DFT results

According to CHGNet 0.3.0 (machine-learned potential), Cd2 Hg1 Mg1 O4 (R3m) has a lowest optical phonon at the zone centre (negative if imaginary) of 33.97 cm⁻¹.
According to DFT (r2SCAN), Al3 As1 P1 Sb1 (P3m1) has a volume of 24.1 Å³/atom.
According to PBE+D3(BJ), Au1 Ga1 S2 (P4/nmm) has a volume of 17.6 Å³/atom.
According to PET-OMat-S (machine-learned potential), C2 La4 N5 (C2/m) has a shear modulus (Hill average) of 71.54 GPa, a Young's modulus (Hill average) of 182.3 GPa, a Poisson's ratio (Hill average) of 0.274, a longitudinal speed of sound in a polycrystal of 5.846 km/s, a transverse speed of sound in a polycrystal of 3.259 km/s and an elastic Debye temperature of 442.4 K.
At the DFT (PBEsol) level, Mn3 Sn1 (P6$_{3}$/mmc) (moments aligned ferromagnetically) shows an energy of formation of 0.12 eV/atom.
At the PET-OMat-S (machine-learned potential) level, As4 Ga5 Sb1 (Cm) (+3% [010] uniaxial strain) shows a volume of 25.4 Å³/atom.
At the DFT (PBEsol) level, Pt1 Y2 Zn1 (P4/mmm) (-0.5% biaxial strain parallel to (001)) (remark: without LO-TO splitting) shows a top optical phonon of 188 cm-1.
At the PET-MAD-S 1.6+D3(BJ) (machine-learned potential) level, TiO2 (C2221) shows a volume of 24.0 Å³/atom. Experiment gives TiO2 (P42/mnm) a volume of 10.39 Å³/atom (300 K, diffraction).
At the DFT (r2SCAN) level, Ge7 S1 Se3 Te3 (Cm) shows a volume of 25.1 Å³/atom.
According to SCAN, Al1 Co1 Cu1 Ni1 (P4mm) has a density of states within about 0.2 eV of the Fermi level of 0.560 states/eV per atom, a mean Fermi velocity of 4.046 10⁵ m/s, a spin polarisation near the Fermi level of -32.24 % and a largest spin moment on one atom of 1.763 μB.
At the PBE0 level, O9 Pb3 Sn2 Zr1 (P$\bar{3}$m1) (lattice fixed to that of Pb$_{3}$ZrTi$_{2}$O$_{9}$) shows a calculated smallest direct gap of 4.635 eV.
At the DFT (PBEsol) level, ScAg2 (I4/mmm) shows a density of states within about 0.2 eV of the Fermi level of 0.394 states/eV per atom, a mean Fermi velocity of 5.187 10⁵ m/s and a melting point of 1461 K. In experiments on it, the melting point is 1428 K.
According to DFT (PBE), cubic STO (Pm$\bar{3}$m) (-2.4% biaxial strain parallel to (110)) has a volume of 11.8 Å³/atom. When unstrained SrTiO3 (Pm-3m) is measured, the volume is 11.91 Å³/atom (diffraction).
At the DFT (PBEsol) level, magnesiochromite (magnesium chromite) (-0.8% [111] uniaxial strain) (remark: not the ground state) shows a lattice constant a of 8.320 Å, a density of 4.436 g/cm³, a mean distance to the nearest neighbour of 1.975 Å, a shortest distance from Mg to its first shell of neighbours of 1.967 Å, a longest distance from Mg to its first shell of neighbours of 1.974 Å and a mean transverse strain of 0.227 %. In experiments on unstrained MgCr2O4 (picrochromite, spinel, Fd-3m), a = 8.333 Å (299 K, X-ray diffraction). In experiments on unstrained MgCr2O4 (spinel, Fd-3m), the density is 4.4 g/cm³.
According to WC, Mg1 O2 Zn1 (P3m1) (+3% biaxial strain parallel to (0001)) has a calculated band gap of 1.70 eV. In experiments on Mg0.5Zn0.5O (alloy), the band gap is 4.5 eV (film, metastable solid solution).
According to DFT (PBE), Ba2SrTi3O9 (P4mm) (+1% biaxial strain in the (100) plane) has a mean electron mass of 0.66 m_e.
According to PBE+D3(BJ), Al4N3P (P3m1) (remark: doubtful) has a density of states within about 0.4 eV of the Fermi level of 0.372 states/eV per atom.
According to DFT (r2SCAN), Co1 Ti1 (Pm$\bar{3}$m) (-1.5% biaxial strain parallel to (001)) has a net moment of 0.44 μB/atom.
At the MACE-MPA-0 (machine-learned potential) level, strontium oxide (SrO) (P6$_{3}$/mmc) (wurtzite input cell) shows an energy relative to the P63/mmc structure of -26.72 meV/atom.
At the DFT (PBE) level, Li2TaNbO6 (R3) (+1.5% biaxial strain in the (0001) plane) shows a lattice constant a of 5.265 Å, a lattice constant c of 13.84 Å, a density of 5.753 g/cm³, a mean distance to the nearest neighbour of 1.953 Å, a shortest distance from Nb to its first shell of neighbours of 1.906 Å and a longest distance from Nb to its first shell of neighbours of 2.128 Å.
At the DFT (PBEsol) level, rock-salt TiN (Fm-3m) (+1.5% uniaxial strain along [111]) shows a volume of 9.4 Å³/atom. Measurements on unstrained TiN (Fm-3m) find a volume of 9.49 Å³/atom (diffraction).
According to DFT (PBE), As2 Co1 Li2 Mn1 (P$\bar{4}$m2) (-0.8% [100] uniaxial strain) (remark: doubtful) has a density of states within about 0.2 eV of the Fermi level of 0.615 states/eV per atom, a spin polarisation near the Fermi level of -9.50 %, a largest spin moment on one atom of 2.424 μB, an energy relative to the unstrained cell of 0.416 meV/atom and a uniaxial stress, positive in tension of -0.715 GPa.
According to DFT (PBEsol), Hf1 Si4 Ti3 (P2$_{1}$/m) (remark: doubtful: it includes the strain energy of another functional's geometry) has an energy of formation of -0.85 eV/atom.
At the DFT (PBE) level, Ge1 N2 O1 Si1 (Cm) (-3% [100] uniaxial strain) shows a mean electron mass of 0.45 m_e.